Computed values

compound, space group, case, theory, remark, result, experiment
AuCuNi₃Sn₂, P1, -, HISS, -, DOS near EF (about ±0.4 eV) 0.387 states/eV per atom, -
ordered RbAuSe₀.₅Te₀.₅ (010) surface, Amm2, 7.0 Å film, HSE06, "doubtful: the cells may differ in a second way, such as a distortion that only some of them made, so their differences needn't come from the stated change", "calculated direct gap Eg,dir 2.603 eV", -
ordered K₂Mg₀.₅Cd₀.₅Sn, P-6m2, "Ba incorporated on the K sublattice (next to 4 K, 3 Mg and 4 Sn), 1 in 16", MS1, doubtful: it includes the strain energy of another functional's geometry, substitution energy E_sub -0.5 eV, -
fluorite calcium fluoride (311) surface, -, 21.2 Å film, r2SCAN, -, surface energy per unit area 1.1 J m⁻², "CaF2 (fluorite, Fm-3m): surface energy 0.45 J/m² (controlled cleavage)"
BaAl₂S₄ (barium thioaluminate), P4/nbm, "(100) surface plane, 15.3 Å film", rev-vdW-DF2, doubtful: it includes the strain energy of another functional's geometry, surface energy per unit area 0.4 J m⁻², -
Sr₂Au₃Ga₆, P31m, "neutral Au self-interstitial, 33-atom cell, from the pure elements", r2SCAN+SOC, doubtful: it includes the strain energy of another functional's geometry, formation energy E_f 0.6 eV, -
LaPt₂Ge (001) surface, Cmcm, 12.5 Å film, PET-OMat-S (machine-learned potential), -, surface energy per unit area 0.9 J m⁻², -
Pd₂In (001) surface, Pnma, 16.5 Å film, r2SCAN+rVV10, -, vacuum work function 4.5 eV, -
MnSe₂O₅ (001) surface, C2/c, 7.6 Å film, r2SCAN+rVV10, -, calculated bandgap energy 2.4 eV, -
pyrite-type palladium diselenide (010) surface, -, 12.0 Å film, vdW-DF-cx, doubtful: it includes the strain energy of another functional's geometry, surface energy per unit area 0.5 J m⁻², -
ordered ZnS₀.₂₅Se₀.₂₅Te₀.₅, R3m, "Al incorporated on the Zn sublattice (next to 3 S and 1 Te), 1 in 16", r2SCAN+D3(BJ), doubtful, substitution energy E_sub 1.0 eV, -
MgRuO₄ (001) surface, P2/c, 7.6 Å film, BEEF-vdW, doubtful: it includes the strain energy of another functional's geometry, surface energy per unit area 1.0 J m⁻², -
CaAgF₃ (11-20) surface, R3c, 5.9 Å film, HSE06, -, ⟨dNN⟩ 2.221 Å; slab thickness between the outermost nuclei 5.165 Å; separation of the closest pair of atoms 2.162 Å, -
CaGa₄O₇, C2/c, -, r2SCAN+rVV10, -, calculated largest spacing between adjacent energy levels near the Fermi level 3.245 eV; calculated energy gap between occupied and unoccupied states 3.245 eV, -
Ru4Rh3Co5, P3m1, "Pt substituting for Co (site 5 of 5), 6.67% Pt", PBEsol, -, a-axis length 2.636 Å; length of lattice vector c 24.73 Å; mean distance between the dopant and its 12 nearest neighbours 2.630 Å; change in average atomic volume 1.097 %, -
La2AgSi3, P-6m2, -, MACE-MPA-0 (machine-learned potential), without LO-TO splitting, highest-frequency Γ mode without LO–TO splitting 279 cm^-1, -
AgHg₂GaSe₄, I-42m, -, HSE06, -, V/N 27 Å³ per atom, -
Sc5N4, R-3m, "neutral Sc vacancy (site 3 of 3), 36-atom cell, N-rich", LDA, doubtful: it includes the strain energy of another functional's geometry, formation energy E_f 2.2 eV, -
FrScSe₂ (11-20) surface, P6₃/mmc, 4.0 Å film, PBEsol, -, E_vac − E_CBM 2.5 eV, -
Nb₅GaSb₂, C2/c, -, r2SCAN, -, DOS near EF (about ±0.4 eV) 0.536 states/eV per atom, -
Ba₂IrO₃ (100) surface, Immm, 7.7 Å film, r2SCAN, -, DOS near EF (about ±0.2 eV) 0.803 states/eV per atom, -
Ta₂MoN₃, P-62m, "neutral Ta antisite on the Mo site, 36-atom cell, from the pure elements", HSE06, doubtful: it includes the strain energy of another functional's geometry, formation energy E_f -2.8 eV, -
LiCrGe2O6, C2/c, -, PBEsol+SOC, -, largest atomic spin magnetic moment 2.765 μB; largest absolute orbital contribution to an atom's magnetic moment 0.040 μB, LiCrGe2O6 (P21/c): ordered moment 2.33 μB (for Cr)
In₂S₃ (indium sulfide), Pbam, "two-dimensional structure, 1 layer", r2SCAN+D3(BJ)-ATM, doubtful, electron effective mass 0.61 mₑ, -